Crystal	Symmetry	Case	Theory	Result	measured
Li4SnSiS6	Cm, no. 8	-	HISS	calculated Eg^dir 4.281 eV	-
Pb3CdS2Se2	R3m	-4.5% uniaxial strain along [11-20], other dimensions held	r2SCANh+SOC	calculated Eg^dir 0.798 eV; strain energy Es 14.48 meV atom⁻¹; tension-positive uniaxial stress -4.230 GPa	-
Cd2PbSe2S2	Fmm2, no. 42	-	LAK	calculated Eg^dir 0.916 eV	-
Sr2CaSnTe2Se2	P2/m, no. 10	-	HSE12	calculated Eg^dir 2.517 eV	-
elemental nitrogen	P63/mmc, no. 194	under 1.5 GPa	AK13	calculated Eg^dir 7.870 eV	N2 (Pa-3): optical gap 8.5 eV (film, 6 K, VUV absorption)
BaSiSe3	C2/m, no. 12	-	r²SCAN	calculated Eg^dir 2.763 eV	-
Ra2CdSeO6	Fm-3m	on the lattice of Ra2ZnSeO6	MGGAC	calculated Eg^dir 1.093 eV	-
Al8NP7	P-4m2, no. 115	under 1.5 GPa	DFT-LDA	calculated Eg^dir 0.851 eV	-
hexagonal close-packed argon	-	under 4 GPa	evGW0@r2SCAN	calculated Eg^dir 13.90 eV	Ar (Fm-3m) at ambient pressure: band gap 14.2 eV (exciton series limit in absorption and reflection)
γ-phosphorus(V) nitride	-	-	r²SCAN	calculated Eg^dir 3.952 eV	-
beta-NaFeO2-type zinc germanium dinitride	-	+2% strain along [100], no Poisson relaxation	GGA-PBEsol	calculated Eg^dir 1.726 eV	unstrained ZnGeN2 (Pna21): band gap 3.2 eV
hafnium trisulphide	P21/m, no. 11	shear strain of +5.4% between the [100] and [010] directions	r2SCAN+D3(BJ)	calculated Eg^dir 1.290 eV	HfS3 (monoclinic ZrSe3-type, P21/m): smallest direct gap 2.3 eV (nanostructure, UV-vis-NIR absorption)
Ca2SnGeSe4	P2/m, no. 10	(001)-plane biaxial strain: -0.75%	HSE	calculated Eg^dir 1.529 eV; strain energy Es 0.804 meV atom⁻¹; mean biaxial stress (tension positive) -0.667 GPa	-
SrCoO6Br	P312, no. 149	-	DD-RSH-CAM	calculated Eg^dir 4.930 eV	-
Tl2SCl6	Fm-3m, no. 225	at the lattice parameters of Cs2SCl6	DD-r2SCANH	calculated Eg^dir 4.021 eV	-
LiIrS2	P-3m1, no. 164	-	HSE	calculated Eg^dir 2.376 eV	-
Ga2Se2S	Cm, no. 8	-	HSE06+D3(BJ)	calculated Eg^dir 1.976 eV	-
ScSeCl	F-43m, no. 216	-	evGW@r2SCAN	calculated Eg^dir 3.333 eV; median photon energy of the optical transitions 6.037 eV	-
Mg2HfO4	Fd-3m, no. 227	under 16 GPa	HSE	calculated Eg^dir 6.837 eV	-
LaAuO2	R-3m	-	WC	calculated Eg^dir 2.574 eV	-
KHS	R3m	-	HSE	calculated Eg^dir 4.392 eV	-
ordered Mg0.4Cd0.6S	R-3m, no. 166	at the lattice parameters of Mg2Pb3S5	rev-vdW-DF2	calculated Eg^dir 0.595 eV	-
MgTiN2	R-3m, no. 166	at the lattice parameters of MgZrN2	TM	calculated Eg^dir 1.326 eV	-
2H-YCuO2	-	under 5 GPa	HSE	calculated Eg^dir 4.227 eV	-